r2SCAN+rVV10 gives Sc₂InYN₄ [Cm] a calculated smallest direct gap of 1.775 eV.
PET-MAD-S 1.6 (machine-learned potential) predicts that W₅Ti₃ [P4̄m2] has an energy of formation of 0.03 eV per atom.
HSEsol+SOC gives TaSi [Pnma] (+0.5% uniaxial deformation along [001]) a density of states within about 0.2 eV of the Fermi level of 0.400 states/eV per atom, an energy relative to the unstrained cell of 0.402 meV/atom and a uniaxial stress, positive in tension of 1.782 GPa.
BLYP+D3(BJ)-ATM gives BeZn₃Te₄ [P4̄3m] (under biaxial strain of -3% in the (001) plane) a lowest optical phonon at the zone centre (negative if imaginary) of 49.84 cm⁻¹, a mean electronic relative permittivity of 8.398, a long-wavelength refractive index (mean over directions) of 2.898 and a birefringence (extraordinary less ordinary index) of 0.071.
PET-OMat-S (machine-learned potential) predicts that Ag₂RbPS₄ [I4̄2m] has a volume of 24.0 Å³ per atom.
PET-OMAD-S (machine-learned potential) gives Mg₂Zn₄SeTe₅ [P3m1] a bulk modulus of 44 GPa.
r²SCAN predicts that SrRu3Ga2 [P6/mmm] (remark: doubtful) has an energy of formation of -0.17 eV per atom.
GGA-PBEsol predicts that Li2CaTiO4 [I-42m] has an elastic Debye temperature of 487.1 K.
r²SCAN predicts that Ni₂SnO₄ [Fd3̄m] (remark: not the ground state) has an energy of formation of -1.40 eV per atom.
LDA gives ScV₃O₆ [R3] a density of states within about 0.2 eV of the Fermi level of 0.970 states/eV per atom, a spin polarisation near the Fermi level of 35.38 % and a largest spin moment on one atom of 1.338 μB.
GGA-PBEsol gives Zr₂GeC [R3m] an elastic constant C13 of 97.45 GPa, an elastic constant C33 of 274.8 GPa, an elastic constant C44 of 97.52 GPa, a Poisson's ratio (Hill average) of 0.242, a longitudinal speed of sound in a polycrystal of 6.354 km/s and a transverse speed of sound in a polycrystal of 3.705 km/s.
GGA-PBEsol gives InAl2P3 [P3m1] (at 2 GPa) a volume of 21.5 Å³ per atom.
HSE predicts that ordered Sc₀.₇₅Al₀.₂₅N [Cmmm] (-1.5% (001) biaxial strain, out-of-plane dimension fixed) has a calculated band gap of 1.20 eV.
LDA gives rock salt gallium phosphide [Fm3̄m] a density of states within about 0.4 eV of the Fermi level of 0.463 states/eV per atom and a highest zone-centre vibration of the computed cell of 277.8 cm⁻¹.
HSE06+D3(BJ) predicts that TiPt₂Se₃Te₃ [P3m1] has an energy of formation of -0.58 eV per atom.
GGA-PBEsol gives Bi₄O₇ [P1̄] (under biaxial strain of +3% in the (100) plane) (remark: without LO-TO splitting) a top optical phonon of 597 cm⁻¹.
PBEsol+DMFT predicts that TaVWSi₆ [Fmm2] has a largest lasting moment of a d shell in the paramagnet of 0.140 μB, a largest instantaneous moment of a d shell of 1.834 μB and a mass enhancement of the quasiparticles of 1.099.
rev-vdW-DF2 gives CdTi2C [R3m] a volume of 14.9 Å³ per atom.
GGA-PBEsol predicts that NbCo₄Al [F4̄3m] (uniaxially strained by +1.5% along [001], zero transverse strain) has a density of states within about 0.2 eV of the Fermi level of 1.253 states/eV per atom, an energy relative to the unstrained cell of 2.836 meV/atom and a uniaxial stress, positive in tension of 4.966 GPa.
PBEsol+D3 gives ordered CsSi₀.₅Ge₀.₅H₃ [Pm] a hole mass (harmonic mean over directions) of 1.215 m_e.
GGA-PBEsol gives PbSe [P63/mmc] a bulk modulus of 52 GPa. Experiment gives PbSe (Fm-3m) a bulk modulus of 54.1 GPa.
r2SCAN+SOC gives Ga2PSb [P3m1] (-1% uniaxial strain along [1-100]) a density of states within about 0.2 eV of the Fermi level of 0.021 states/eV per atom.
LDA predicts that Ca₂AgGaTe₄ [I4̄2m] has an energy of formation of -0.71 eV per atom.
vdW-DF-cx predicts that Pd₄AuIn [C2/m] (6 GPa) has a density of states within about 0.2 eV of the Fermi level of 0.470 states/eV per atom.
MACE-MPA-0 (machine-learned potential) gives Ni₇Au [Fm3̄m] an energy of formation of 0.09 eV per atom.
PBEsol+D3(BJ) predicts that N₂Se₃O₂ [C2/c] has a calculated band gap of 0.30 eV.
r²SCAN gives Zr5TiN6 [P-6m2] a calculated band gap of 0.00 eV.
GGA-PBEsol predicts that gallium oxide [R3m] (under biaxial strain of -1% in the (0001) plane) has a volume of 10.1 Å³ per atom. Experiment gives unstrained Ga2O3 (C2/m) a volume of 10.44 Å³/atom (273 K, diffraction).
GGA-PBEsol predicts that BaTaP2 [R-3m] has an elastic Debye temperature of 319.1 K.
r²SCAN predicts that sodium selenate [I4̄2m] (constrained to the Na₂TeO₄ lattice) has a lowest optical phonon at the zone centre (negative if imaginary) of 105.7 cm⁻¹, a mean electronic relative permittivity of 2.008, a long-wavelength refractive index (mean over directions) of 1.417 and a birefringence (extraordinary less ordinary index) of 0.005. In experiments on unstrained Na2SeO4 (Fddd), the refractive index is 1.506 (powder, at 589 nm, least principal value, grain immersion).
r2SCAN+D4 predicts that Hg2SSe [I41/amd] (at 2 GPa) has a calculated band gap of 0.00 eV.
PET-OMAD-S (machine-learned potential) predicts that Sr₂TiNbO₆ [I4/m] has a shear modulus (Hill average) of 90.95 GPa, a Young's modulus (Hill average) of 231.8 GPa, an elastic constant C11 of 274.7 GPa, an elastic constant C12 of 100.6 GPa, an elastic constant C13 of 115.5 GPa and an elastic constant C33 of 340.4 GPa.